Calculated properties

Formula & Symmetry & System & expt. & Theory & Calculated energy band gap [eV] \\
\hline
shandite-type Co₃Sn₂S₂ & - & ferromagnetic configuration & Co3Sn2S2 (R-3m): band gap 0 eV (a metal, no gap) & PBE & 0.0 \\
SnSi3 & P-4m2 & - & - & HSE06 & 0.7 \\